crystal; symmetry; system; method; remark; calculated band-gap energy [eV]; experiment
BaAu2GeTe4(010) surface; I222, #23; 4.0 Å thin film; HSE06; -; 2.09; -
Li3TaNb2Co3Al3; Cc, #9; -; HSE06; doubtful: the cell isn't fully relaxed; 0.52; -
Hf3WC4; C2/m, #12; -; HISS+SOC; -; 0.00; -
Ta5Rh(010) surface; Cmmm, #65; 6.8 Å thin film; HSE06; -; 0.00; -
InCu3O2(110) surface; Cmce, #64; 9.2 Å thin film; r2SCAN; -; 0.78; -
CaYPt4In2; P-6m2; (11-20) surface, 9.1 Å film; HSE12; -; 0.00; -
ScInGaCrO6; R3, #146; -; AM05; -; 0.87; -
TiTaW2(110) surface; F-43m, #216; 9.0 Å thin film; HSE12s+SOC; -; 0.00; -
UPdIn; P-62m, #189; -; OFR2; -; 0.00; band gap 0 eV (ZrNiAl type, a metal, no gap)
Sc2IrO6(001) surface; P4_2/mnm, #136; 18.7 Å thin film; HSEsol+SOC; -; 0.00; -
La2RhSn4(010) surface; Amm2, #38; 6.9 Å thin film; HSE06; -; 0.00; -
TiMoAl2(010) surface; Imm2, #44; 12.6 Å thin film; HSE06; -; 0.00; -
Sc3SiSe2; C2/c; -; HSE06; -; 0.00; -
NiAs-type TiSe(11-20) surface; P6_3/mmc, #194; 8.4 Å thin film; r2SCAN+SOC; -; 0.00; -
MgZrPd2(110) surface; P4/mmm, #123; 9.1 Å thin film; mBEEF; -; 0.00; -
Pb4CdS5(100) surface; Immm, #71; 8.2 Å thin film; r2SCAN; doubtful: the cells may differ in a second way, such as a distortion that only some of them made, so their differences needn't come from the stated change; 1.66; -
CaHSBr; P63mc; (11-20) surface, 10.8 Å film; HSE06; -; 5.08; -
Ca2Ir2Ni(100) surface; Immm, #71; 6.5 Å thin film; LDA; -; 0.00; -
GaAs; P4_2/mnm, #136; -; r2SCAN; -; 1.00; GaAs (sphalerite, F-43m): band gap 1.43 eV (at Γ)
CoNi(001) surface; C2/m, #12; 3.8 Å thin film; PBEsol; -; 0.00; -
ZrW2O8; C2/c, #15; -; PBEsol; -; 2.54; ZrW2O8 (P213): band gap 4.0 eV (powder)
ScRhCuSi2(100) surface; I-4m2, #119; 3.8 Å thin film; AM05; -; 0.00; -
ordered SnS1.5Se0.5; Cm, #8; -; r2SCAN+D3(BJ); -; 1.41; -
Li2O(001) surface; P4_2/mnm, #136; 12.2 Å thin film; HSE06; -; 4.47; bulk Li2O (Fm-3m): band gap 8.0 eV